Calculated properties

* MnMo(010) surface in Cmmm, 12.7 Å thick film: PBE E_vac − EF 4.21 eV
* PdMnGe(10-10) surface in P-62m, 10.0 Å thick film: LDA E_vac − EF 4.83 eV
* CuCo(11-20) surface in R-3m, 6.2 Å thick film: PBEsol E_vac − EF 4.61 eV
* AlFe, (110)-cut slab, ≈8 Å thick, Al → Ti substitution at the outermost Al sites: PBE E_vac − EF 4.81 eV
* B2 ScAg in Pm-3m, (110) surface, 4.8 Å film: PW91 E_vac − EF 3.59 eV
* PdAs2 in I4/mmm, nanosheet, 5L: r²SCAN+rVV10 E_vac − EF 4.67 eV
* CuHFCl in R3m, nanosheet, 4L: r²SCAN+D3(BJ)-ATM (remark: doubtful) E_vac − EF 9.72 eV
* SrMg2CO in P3m1, (11-20) surface, 5.6 Å film: PBEsol E_vac − EF 3.13 eV
* ZnPtZr4, (100)-cut slab, t_film ≈ 11 Å, surface ∥ parent {001}_tet, Ta replacing the outermost Zr: PBEsol E_vac − EF 3.75 eV
* γ′-AlNi3(111) surface, 6.1 Å thick film: optB88-vdW E_vac − EF 4.73 eV
* TaS2, neutral S vacancy in a sheet, 36 atoms/cell: r2SCAN (remark: doubtful) E_vac − EF 5.07 eV
* C in R-3m, nanosheet, 5L: rev-vdW-DF2 E_vac − EF 4.46 eV [observed: C (P63/mmc): work function = 4.8 eV (film, 7 layers, Kelvin probe force microscopy in ultra-high vacuum)]
* SnPb2Se3(11-20) surface in P-3m1, 6.4 Å thick film: RPBE E_vac − EF 3.90 eV
* SrN2(100) surface in I4/mmm, 13.5 Å thick film: LDA E_vac − EF 1.81 eV
* TiHf2C3(010) surface in Immm, 6.8 Å thick film: PBEsol E_vac − EF 4.18 eV
* Co2YGe2(100) surface in I4/mmm, 5.9 Å thick film: r²SCAN+rVV10 E_vac − EF 4.24 eV